Within HSE06@PBE, a (11-20)-oriented surface of ordered Cs₀.₅K₀.₅Br in No. 164 (4.7 Å thin film) is found to have an EA of 1.57 eV.
Within revTPSS, ordered Hf₀.₅Ti₀.₅GeSi in No. 22 is found to have a calculated energy gap of 0.00 eV.
Within PET-MAD-S 1.6 (machine-learned potential), 3C-SiC in F-43m is found to have a formation energy from the elements of -0.34 eV per atom. As measured, it has a formation enthalpy of -65.3 kJ/mol, or -0.338 eV/atom (β, cubic, 298 K).
ordered Sc₀.₇₅Al₀.₂₅N in No. 47 (+0.75% biaxial strain in the (100) plane ({110} of the parent cubic lattice)) was studied in HSE06, where its calculated largest gap near EF equals 1.362 eV and its calculated occupied-unoccupied gap equals 1.362 eV.
Within PBEsol, V₂TaC₃ in No. 190 is found to have a mean atomic volume of 9.9 Å³/atom.
An Ag-for-Ru substitution (Ag_Ru) in Al₂Ru in No. 139 (doped at 1 in 9, biaxially strained by -0.5% in the (001) plane) was studied in rVV10 (remark: doubtful: it includes the strain energy of another functional's geometry), where its substitutional energy equals 2.81 eV.
ordered Ba₀.₅Sr₀.₅Hf₀.₅Ti₀.₅O₃ in No. 8 was studied in PW91, where its mean atomic volume equals 13.6 Å³/atom.
Within AM05, a (010)-oriented surface of alumotantite (aluminum tantalate) (16.9 Å thin film) is found to have an ionization potential (IP) of 6.89 eV.
Within rev-vdW-DF2, an isolated sheet of ordered Hf₀.₅Zr₀.₅STe in No. 6 (2-layer) is found to have a near-Fermi-level density of states (DOS, window half-width ≈ 0.2 eV) of 0.203 states/eV per atom.
Within PET-MAD-S 1.6 (machine-learned potential), a (100)-oriented surface of Sn₂RuPdLa in No. 119 (8.9 Å thin film) is found to have a surface energy of 1.04 J/m2.
Within PBEsol, a (100)-oriented surface of ErCsSe₄ in No. 125 (6.1 Å thin film) (remark: not the ground state) is found to have a surface energy of 0.43 J/m2.
Ga₃PO₇ in No. 160 was studied in WC, where its calculated energy gap equals 3.00 eV.
Sn₈AuPd in No. 21 was studied in PET-OMat-S (machine-learned potential), where its lowest optical phonon frequency at Γ (imaginary shown as negative) equals 33.50 cm-1.
Within SevenNet-l3i5 (machine-learned potential), the (110) surface of Fe2CoPd in P4/mmm (5.8 Å film) is found to have a surface energy of 2.67 J/m2.
Within PBE, Si₂CGe in No. 156 is found to have a mean atomic volume of 16.1 Å³/atom.
Within PBE, the (10-10) surface of PdCo2 in P-3m1 (4.6 Å film) is found to have a near-Fermi-level density of states (DOS, window half-width ≈ 0.2 eV) of 1.036 states/eV per atom, a spin polarization P close to the Fermi level of -72.35 % and a maximum site-projected spin moment of 1.936 μ_B.
Within r2SCAN, a (100)-oriented surface of AlNi₂As in No. 31 (10.6 Å thin film) is found to have an electron work function of 4.79 eV.
An Ag-for-Pd substitution (Ag_Pd) in PdPtSi in No. 119 (substituted fraction x = 1/8) was studied in revTPSS (remark: doubtful: it includes the strain energy of another functional's geometry), where its substitutional energy equals 1.68 eV.
A (100)-oriented surface of FeSr₂O₃Cl in No. 129 (5.8 Å thin film) was studied in PBEsol (remark: not the ground state), where its nearest-neighbor distance averaged over all atoms equals 2.211 Å, its distance between the top and bottom atomic planes of the slab equals 4.064 Å and its minimum atomic pair distance r_min equals 1.841 Å.
Within PBE+D3, Se in P3121 is found to have a calculated largest gap near EF of 0.461 eV and a calculated occupied-unoccupied gap of 0.461 eV. When Se (P3121) is measured, the band gap is 1.8 eV (grey (trigonal)).
A neutral missing Ge atom (v_Ge) (next to 4 Pd, 2 Pt and 2 Si) in PdPtGeSi in No. 6 (32-site supercell) was studied in LDA, where its near-Fermi-level density of states (DOS, window half-width ≈ 0.4 eV) equals 0.252 states/eV per atom.
Within HSE06, GST124 (GeSb₂Te₄) in No. 160 is found to have a calculated energy gap of 0.37 eV.
A neutral missing O atom (v_O) (site 4 of 5) in ordered Mg₀.₄Zn₀.₆O in No. 160 (30-atom host supercell, chemical potentials taken from the elemental phases) was studied in r2SCAN, where its defect formation energy equals 4.72 eV.
A sheet of NbWSe4 in Pmmn (1 layer) was studied in LDA, where its near-Fermi-level density of states (DOS, window half-width ≈ 0.2 eV) equals 0.603 states/eV per atom.
Within PBEsol, the (110) surface of chalcopyrite AgGaSe2 in I-42d (6.4 Å film) is found to have an ionization potential (IP) of 5.68 eV.
Within HSE06, a (100)-oriented surface of monoclinic aluminum niobate in No. 12 (17.5 Å thin film) is found to have a calculated smallest valence-to-conduction band gap at the same k-point of 4.846 eV.
Within PBE+D3(BJ), SnTiSe₄ in No. 10 is found to have a Fermi-level density of states of 0.285 states/eV per atom.
Within PBE+D3(BJ), an isolated sheet of SnHfS₂Se₂ in No. 10 (4-layer) is found to have a nearest-neighbor distance averaged over all atoms of 2.600 Å, a thickness excluding van der Waals radii of 21.37 Å and an average layer-to-layer distance of 6.025 Å.
Within PBE+D3(BJ), a Re-for-Mo substitution (Re_Mo) (site 1 of 2) in ordered SnMoS₃.₅Se₀.₅ in No. 156 (25% Re substitution) is found to have a near-Fermi-level density of states (DOS, window half-width ≈ 0.4 eV) of 0.248 states/eV per atom.
A sheet of IrTe2 in P-3m1 (1 layer) was studied in PBE, where its electron work function equals 4.75 eV. In experiments on IrTe2 (P-3m1), the work function is 5.3 eV (single crystal, (001) face, 298 K, photoemission secondary-electron edge).
A (11-20)-oriented surface of silver gallium oxide (AgGaO₂) in No. 156 (9.3 Å thin film) was studied in PBE (remark: doubtful: it includes the strain energy of another functional's geometry), where its surface energy equals -0.57 J/m2.
A Cl-for-Se substitution (Cl_Se) (site 4 of 7) in ordered AlSe₀.₈₇₅S₀.₁₂₅ in No. 156 (substituted fraction x = 1/28) was studied in PBE+D3(BJ) (remark: doubtful: the moment doesn't fit the electron count, so bands are partly filled on this k-mesh), where its total spin magnetic moment of the cell equals 0.791 μ_B and its maximum site-projected spin moment equals 0.038 μ_B.